Calculated properties

trigonal CaAs2O6 (P-31m), temperature: 300
functional: r²SCAN
lattice thermal conductivity along c at 300 K by the Boltzmann equation in r2SCAN: 7.78 W/(m K)

monoclinic CaMgAl4C4 (P2/m)
functional: r²SCAN
bulk modulus: 136 GPa

zinc-blende GaN (F-43m), temperature: 400
functional: r²SCAN
lattice thermal conductivity along c at 400 K by the Boltzmann equation in r2SCAN: 162.37 W/(m K)

rhombohedral ZrSnSe3 (R-3), start: r²SCAN, carriers: electrons
functional: G0W0@r2SCAN
electron mass by G0W0, in the lightest direction: 0.44 mₑ
electron mass by G0W0, in the heaviest direction: 0.83 mₑ
assured density-of-states mass of the electrons by G0W0: 2.41 mₑ
complexity factor of the electrons by G0W0: 7.3
assured complexity factor of the electrons by G0W0: 7.3

orthorhombic La2Cu2O5 (Pna21)
functional: r2SCAN+U
formation energy: -2.42 eV per atom

tetragonal Mg16Cr3S19 (I4/mmm)
functional: r²SCAN
remark: the magnetic order is undecided
largest atomic moment: 3.49 μB
magnetisation: 0.07 T
size of the spin polarisation at Fermi level: 47 %
lead of parallel spins over the best other order: -47 meV per magnetic atom

trigonal Sr3LaAgMn2O9 (P3), (10-10) facet
functional: r2SCAN+U
remark: may be polar
surface energy: 1.32 J/m²

hexagonal ScPt2Be3 (P6/mmm)
functional: r²SCAN
formation energy: -0.78 eV per atom

trigonal LiCr(TeO3)2 (P3)
functional: r2SCAN+U
largest longitudinal piezoelectric stress coefficient: 1.32 C/m²
largest longitudinal piezoelectric strain coefficient: 46.4 pC/N
largest piezoelectric shear coefficient: 102.8 pC/N
hydrostatic piezoelectric coefficient: 20.0 pC/N
least principal strain coefficient in a field along the polar axis: 4.2 pC/N
largest transverse coefficient e31,f of a clamped film: 1.31 C/m²

orthorhombic TaWO4 (Cmmm)
functional: r2SCAN+U
shear modulus: 78 GPa
Young's modulus: 210 GPa

rhombohedral Ta9W (R-3m), spin-orbit: if heavy
functional: Eliashberg theory (on r2SCAN's linear response, with PBEsol's spin-orbit correction)
superconducting temperature by isotropic Eliashberg theory: 6.2 K
superconducting temperature by anisotropic Eliashberg theory in r2SCAN, with any correction for spin-orbit coupling: 6.5 K
electron-phonon coupling λ: 0.85
logarithmic mean energy of the phonons that couple in r2SCAN, with any correction for spin-orbit coupling: 12.9 meV
Sommerfeld coefficient γ in r2SCAN, with any correction for spin-orbit coupling: 50.52 mJ/(mol K²)
London penetration depth without defects in r2SCAN, with any correction for spin-orbit coupling: 42 nm

cubic Ba2Hf2Si3O12 (P213)
functional: r²SCAN
net magnetic moment: 0.00 μB per atom

tetragonal palladium oxide (P42/mmc), temperature: 300
functional: Boltzmann equation in PET-MAD, on a structure that the potential relaxed and DFT didn't
mean lattice thermal conductivity at 300 K by the Boltzmann equation in a learned potential: 72.51 W/(m K)
lattice thermal conductivity in its best direction at 300 K by the Boltzmann equation in a learned potential: 79.39 W/(m K)
lattice thermal conductivity in its worst direction at 300 K by the Boltzmann equation in a learned potential: 69.08 W/(m K)
ratio of the best direction's lattice thermal conductivity to the worst's at 300 K by the Boltzmann equation in a learned potential: 1.15
mean lattice thermal conductivity with one isotope of each element at 300 K by the Boltzmann equation in a learned potential: 85.17 W/(m K)
mean width of the phonons, as a share of their frequency, at 300 K by the Boltzmann equation in a learned potential: 0.36 %

trigonal Ca9Pd (P-3m1)
functional: r2SCAN, for the best-conducting or the mean polarisation
remark: above a zero of ε1 at 0.23 eV that is too damped to count
energy of the lowest plasmon for the best-conducting or the mean polarisation: 4.17 eV

orthorhombic magnesium iodide (Ibam), (120) facet
functional: r2SCAN+rVV10
remark: perhaps lowered by a distortion
surface energy: 0.09 J/m²

trigonal tellurium dioxide (P3121)
functional: HSE06
electronic permittivity: 4.20
lowest optical vibration at Γ: 113 cm⁻¹
highest vibration at Γ, with the longitudinal shift: 813 cm⁻¹
lab value: TeO2 (alpha, tetragonal paratellurite, P41212): electronic permittivity 5.38 (single crystal, along c, 300 K, FT-IR reflectance)

orthorhombic alumina (Pnma)
functional: HSE06
net magnetic moment: 0.00 μB per atom

orthorhombic Sr2Pb (Pnma)
functional: HSE06 with spin-orbit coupling
band gap by HSE06 with spin-orbit coupling: 0.06 eV
inversion energy by HSE06 (negative if inverted): 0.12 eV
topological band gap by HSE06: 0.00 eV

tetragonal Li2BeSnTe4 (I-4), (112) facet
functional: r2SCAN+rVV10
surface energy: 0.49 J/m²

monoclinic Na2IrTaO6 (P21/c)
functional: r²SCAN
shear modulus: 94 GPa
Young's modulus: 232 GPa

Gd2CuTiO6 (P21/m)
functional: r2SCAN+U
remark: without LO-TO splitting
highest zone-center phonon frequency: 735 cm⁻¹

tetragonal Cs3CuZnTe2I2 (I-4m2)
functional: r²SCAN
density: 5.05 g/cm³
energy above competing phases: 23 meV/atom
cohesive energy: 2.76 eV/atom

SrB2O4 (R-3c)
functional: HSE06
calculated least direct gap: 6.96 eV

tetragonal MgPdAs (I4/mmm)
functional: PBEsol
density: 6.54 g/cm³
energy above competing phases: -37 meV/atom
states at Fermi level: 0.26 per eV per atom